| formula | symmetry | theory | result | measured |
|---|---|---|---|---|
| Sc2Ni2Sn | P4/mbm | PBEsol | cell volume per atom 16 Å³/atom | volume 17.00 Å³/atom (diffraction) |
| brizziite (sodium antimonate) | - | Boltzmann equation in r²SCAN+rVV10 | fraction of the phonon thermal conductivity carried by interband tunneling at 300 K (r2SCAN BTE) 2.07 %; κL,max/κL,min at 300 K (r2SCAN, BTE) 3.80; κ_lat along the lowest-conductivity axis (T = 300 K, BTE, r²SCAN) 3.35 W/m-K; mean fractional phonon linewidth at T = 300 K from r²SCAN Boltzmann transport calculations 1.29 %; average lattice thermal conductivity at 300 K (r2SCAN+rVV10) 9.6 W/m-K | - |
| SmZrSn | I4/mmm, no. 139 | r2SCAN | formation enthalpy -0.7 eV atom⁻¹ | - |
| Pd5Te6 | C2/m, no. 12 | r²SCAN, from the optical spectrum | ħω_p (Drude) 4.31 eV | - |
| Ba2SiSe4 | P21/m, no. 11 | r2SCAN | shear modulus μ 15 GPa; E 38 GPa | - |
| laitakarite (Bi4Se3) | R-3m, no. 166 | HSE06, intrinsic part, bands filled at 300 K | spin Hall conductivity σSH from the HSE06 hybrid functional 375 ħ/e S/cm; HSE06 intrinsic SHC for a spin current polarized along its flow direction 134 ħ/e S/cm | - |
| BeInAlTe4 | I-4, no. 82 | DD-r²SCANH with spin-orbit coupling | calculated electronic band gap 1.7 eV | - |
| V6AlGe | P4/mmm, no. 123 | r2SCAN | net magnetization 0.0 Bohr magnetons per atom | - |
| MnP-type RhSb | - | Meep, on r²SCAN | wire grid polarizer contrast ratio at 365 nm 31.1 dB; wire-grid transmittance T at λ = 365 nm 65 % | - |
| Nd5AsS5(101) | C2/m, no. 12 | r2SCAN | vacuum work function 3.0 eV | - |
| Sr5Ta4O15 | P-3m1, no. 164 | r2SCAN | cell volume per atom 13 Å³/atom | - |
| CaLaMgTaO6 | Pc, no. 7 | r2SCAN | ρ_calc 6.48 g/cm³; energy relative to the most stable decomposition products -22 meV atom⁻¹; cohesive energy Ec 6.66 eV atom⁻¹ | - |